Simulation summary

PdS (palladium monosulfide) (space group P4_2/mmc) was studied in DFT-PBE, where its average volume per atom equals 19.5 Å³ per atom. Experimentally, PdS (P42/m) has a volume of 17.07 Å³/atom (diffraction).
SnSiGe2 (space group P3m1) was studied in DFT-PBE, where its average volume per atom equals 25.8 Å³ per atom.
Within DFT-PBE, WTi2VO8 (space group Pmmm) (uniaxial strain ε = -1.5% along [100]) is found to have an average volume per atom of 10.8 Å³ per atom.
La5Sn3 (space group P63/mcm) was studied in DFT (r2SCAN), where its average volume per atom equals 34.7 Å³ per atom.
In2GaAlN4 (space group Cm) was studied in SevenNet-l3i5 (machine-learned potential), where its average volume per atom equals 13.5 Å³ per atom.
Within PET-OMAD-S (machine-learned potential), GeSnC2 (space group R3m) is found to have an average volume per atom of 14.3 Å³ per atom.
Cu3Au-type PdAu3 (uniaxial strain ε = -1.5% along [001]) was studied in DFT-PBEsol, where its average volume per atom equals 16.3 Å³ per atom.
Within PET-OMat-S (machine-learned potential), Sn3Si7 (space group R3m) is found to have an average volume per atom of 24.7 Å³ per atom.
Within PET-MAD-S 1.6+D3(BJ) (machine-learned potential), In2Ga2S3Se (space group P3m1) is found to have an average volume per atom of 24.5 Å³ per atom.
ErNi4Ag (space group F-43m) (-0.5% biaxial strain in the (001) plane) was studied in PET-OMat-S (machine-learned potential), where its average volume per atom equals 13.9 Å³ per atom.
Within r²SCAN+D3(BJ)-ATM, Zr3Mo3C2N4 (space group P-3m1) is found to have an average volume per atom of 11.6 Å³ per atom.
NbVO4 (space group Cmmm) was studied in DFT-PBEsol (remark: not the ground state), where its average volume per atom equals 10.7 Å³ per atom.
CuMg (space group Pm-3m) was studied in DFT-PBEsol, where its average volume per atom equals 15.1 Å³ per atom.
CrMnS4 (space group Cmmm) was studied in PET-OMat-S (machine-learned potential) (remark: not the ground state), where its average volume per atom equals 17.6 Å³ per atom.
Within rigid-ion Morse (force field), BaZrO3 (barium zirconium oxide) (space group I4/mcm) (uniaxial strain ε = -0.5% along [001]) (remark: doubtful) is found to have an average volume per atom of 14.7 Å³ per atom. Experiment gives unstrained BaZrO3 (Pm-3m) a volume of 14.73 Å³/atom (diffraction).
cubic PbZrO3 (space group Pm-3m) was studied in revPBE, where its average volume per atom equals 14.8 Å³ per atom. In experiments on PbZrO3 (Pbam), the volume is 14.27 Å³/atom (100 K, diffraction).